First-principles data

At the PBEsol level, YSc2N3 in C2/m shows a cell parameter a of 5.652 Å, a cell parameter along the b axis of 9.770 Å and a unit cell dimension c of 3.247 Å. Experimentally, La2Ni2In (P4/mbm) has a = 7.645, c = 3.891 Å (tetragonal Mo2FeB2 type, single crystal, powder XRD). According to PBEsol, La2Ni2In intermetallic in P4/mbm has a cell parameter a of 7.508 Å and a unit cell dimension c of 3.825 Å. At the PBE level, F replacing O (FO) (2-fold site) in Ruddlesden-Popper barium orthoplumbate (5% F) shows a cell parameter a of 4.391 Å, a unit cell dimension c of 13.54 Å, an average nearest-neighbor distance at the doped site of 2.565 Å and a per-atom volume change ΔV/V0 of 1.616 %. According to PBEsol, Sc replacing Hf (ScHf) in hafnon (hafnium(IV) silicate) (1 in 6) has a cell parameter a of 6.565 Å, a unit cell dimension c of 5.972 Å, an average of the 8 shortest interatomic distances from the doping site of 2.213 Å and a per-atom volume change ΔV/V0 of 0.310 %. According to r2SCAN, Mg replacing Zn (MgZn) (site 1 of 3) in ordered Cd0.25Zn0.75O in Pm (1 in 12) has a cell parameter a of 5.370 Å, a cell parameter along the b axis of 3.305 Å, a unit cell dimension c of 5.821 Å, an average of the 4 shortest interatomic distances from the doping site of 1.984 Å and a per-atom volume change ΔV/V0 of -0.032 %. At the r2SCAN+D3(BJ) level, BiSbSeTe2 in R3m shows a cell parameter a of 4.249 Å, a unit cell dimension c of 30.57 Å, a mass density of 6.931 g cm⁻³, an avg. NN distance rNN of 3.013 Å and an average layer spacing d_avg of 10.19 Å. In experiments on MoP (P-6m2), a = 3.23, c = 3.207 Å (WC type, hexagonal) and the density is 7.34 g/cm³ (hexagonal, 298 K). According to PBE, hexagonal molybdenum monophosphide has a cell parameter a of 3.239 Å, a unit cell dimension c of 3.194 Å, a mass density of 7.262 g cm⁻³, an avg. NN distance rNN of 2.459 Å and a minimum nearest-neighbour distance of 2.459 Å. According to r2SCAN, ordered Hf0.5Ti0.5N in P4/mmm has a cell parameter a of 3.111 Å, a unit cell dimension c of 4.396 Å, a mass density of 9.928 g cm⁻³, an avg. NN distance rNN of 2.198 Å and a minimum nearest-neighbour distance of 2.198 Å.